Simulation summary

The (11-20) surface of Pb2SSe (R-3m) (8.6 Å film) was studied in DFT (PBE), where its average nearest-neighbor distance equals 2.789 Å, its separation of the film's two opposite outermost atomic planes equals 6.485 Å and its minimum distance between any two atoms equals 2.750 Å.
Pt$_{3}$Co$_{2}$Ru$_{2}$Ge$_{2}$Si$_{2}$ (P3m1) was studied in MS2 (remark: doubtful: it includes the strain energy of another functional's geometry), where its formation energy referenced to the P3m1 phases of Ru$_{2}$Co$_{5}$Ge$_{2}$Si$_{2}$ and Ru$_{2}$Pt$_{5}$Ge$_{2}$Si$_{2}$ equals -26.32 meV atom⁻¹.
The (100) facet of NiPdRuSi$_{6}$ (I4mm) (thickness t = 7.8 Å) was studied in DFT (PBEsol) (remark: doubtful: it includes the strain energy of another functional's geometry), where its surface energy γ equals 1.38 J m⁻².
AlGaP$_{2}$ (P3m1) was studied in DFT (PBE), where its a-axis length equals 3.884 Å and its c equals 6.388 Å.
Within DFT (PBEsol), a neutral Cs-site vacancy in Mn$_{2}$CsP$_{2}$ (I4/mmm) (25-atom supercell) (remark: doubtful: the run may have ended in a false, metastable or unconverged electronic or spin state) is found to have a N(E) within ~0.4 eV of E$_{F}$ of 0.698 states/eV per atom, a near-E$_{F}$ spin polarization of -63.21 %, a total spin moment per cell of 18.18 Bohr magnetons and a largest atomic spin magnetic moment of 1.720 Bohr magnetons.
Within DFT (PBEsol), N-site S (site 1 of 5) in HfZr$_{5}$CN$_{5}$ (P3m1) (1 out of 15) is found to have a substitution energy E$_{sub}$ of 2.08 eV.
AlInSb$_{2}$ (R3m) was studied in DFT (PBE), where its a-axis length equals 4.545 Å and its c equals 22.29 Å.
P-site Ge in Al$_{2}$PAs (R3m) (biaxial ε$_{∥}$ = +1.2% in (0001) ({111} in cubic indices), 1/7 substitution) was studied in rSCAN, where its largest atomic spin magnetic moment equals 0.097 Bohr magnetons.
In the lab, bulk HfO2 (phase not stated) shows a smallest direct gap of 5.9 eV. The (110) facet of anatase hafnium oxide (thickness t = 7.1 Å) was studied in r2SCAN+rVV10, where its computed minimum vertical band gap equals 3.844 eV.
In experiments on MgSiO3 (Pbca), the Poisson's ratio is 0.215 (295 K, Voigt-Reuss-Hill average of measured elastic constants). In experiments on MgSiO3 (bridgmanite, Pnma), the longitudinal speed of sound is 10.94 km/s. In experiments on MgSiO3 (enstatite, orthorhombic pyroxene), the shear modulus is 75.7 GPa (298 K, isotropic average). In experiments on MgSiO3 (phase not stated), the Young's modulus is 90 GPa (ceramic). MgSiO3 (C2/m) was studied in DFT (PBEsol), where its hole effective mass m$_{h}$* harmonically averaged over directions equals 2.563 m₀, its arithmetic mean of the Voigt and Reuss shear moduli equals 84.71 GPa, its VRH-averaged elastic modulus E equals 210.6 GPa, its Poisson's ratio ν$_{H}$ in the Hill approximation equals 0.243 and its polycrystalline longitudinal sound velocity equals 8.662 km/s.
RuNi$_{3}$Si$_{8}$ (Pm$\bar{3}$m) was studied in DFT (PBE), where its enthalpy of formation equals -0.37 eV per atom.
Within DFT (PBEsol), a (100) film of Ti$_{2}$Hf (thickness ≈ 7 Å, indexed as {111} in the underlying cubic cell) is found to have an a-axis length of 5.089 Å, a b lattice parameter of 8.938 Å, an average nearest-neighbor distance of 2.782 Å and a thickness excluding van der Waals radii of 4.881 Å.
Within DFT (PBE), a sheet of NbVS$_{4}$ is found to have a work function of 5.52 eV.
The (110) facet of niobium arsenide (I4$_{1}$md) (thickness t = 8.5 Å) was studied in DFT (PBEsol), where its average nearest-neighbor distance equals 2.555 Å, its separation of the film's two opposite outermost atomic planes equals 7.564 Å and its minimum distance between any two atoms equals 2.468 Å.
Within DFT (PBEsol), B-site C in manganese diboride (P6/mmm) (1 out of 16) is found to have an a-axis length of 2.960 Å, a c of 2.937 Å, an average distance from the dopant site to its 3 nearest neighbors of 1.632 Å and a per-atom volume change ΔV/V$_{0}$ of 0.076 %.
Ir-site In in Pt$_{7}$Ir (Cmmm) (1 out of 4) was studied in r2SCAN meta-GGA, where its N(E) within ~0.4 eV of E$_{F}$ equals 1.297 states/eV per atom.
Within DFT (PBE), the (101) facet of bismuth oxytelluride (I4/mmm) (thickness t = 11.4 Å) is found to have an ionization potential (IP) of 4.13 eV.
Within DFT (PBE), GeTiO3 (R-3) is found to have an enthalpy of formation of -2.30 eV per atom.
A neutral Hg-on-Ge antisite in Hg2GeO4 (Fddd) (28-atom cell, from the pure elements) was studied in DFT-LDA (remark: doubtful: it includes the strain energy of another functional's geometry), where its defect formation energy equals 5.78 eV.
Within DFT (PBE), the (110) facet of chalcopyrite lithium gallium telluride (thickness t = 6.8 Å) is found to have an average nearest-neighbor distance of 2.619 Å, a separation of the film's two opposite outermost atomic planes of 5.188 Å and a minimum distance between any two atoms of 2.498 Å.
Within PBE+D3(BJ), Nb$_{2}$LiNaO$_{6}$ (R3) is found to have a relative permittivity ε$_{r}$ (electronic contribution, averaged over directions) of 5.289, a polarization-averaged long-wavelength refractive index of 2.300 and a signed birefringence (n$_{ε}$ − n$_{ω}$) of -0.058.
Within DFT (PBEsol), a neutral Ge-site vacancy in Sn$_{2}$GeSi (R3m) (28-atom supercell) (remark: doubtful) is found to have a total spin moment per cell of 0.499 Bohr magnetons and a largest atomic spin magnetic moment of 0.091 Bohr magnetons.
GeSi5 (Imm2) was studied in DFT-LDA (remark: doubtful: it includes the strain energy of another functional's geometry), where its enthalpy of formation equals 0.01 eV per atom.
Hf-site Sc in B1 hafnium nitride (1 out of 16) was studied in DFT (PBE), where its a-axis length equals 4.532 Å, its average distance from the dopant site to its 6 nearest neighbors equals 2.267 Å and its per-atom volume change ΔV/V$_{0}$ equals -0.161 %.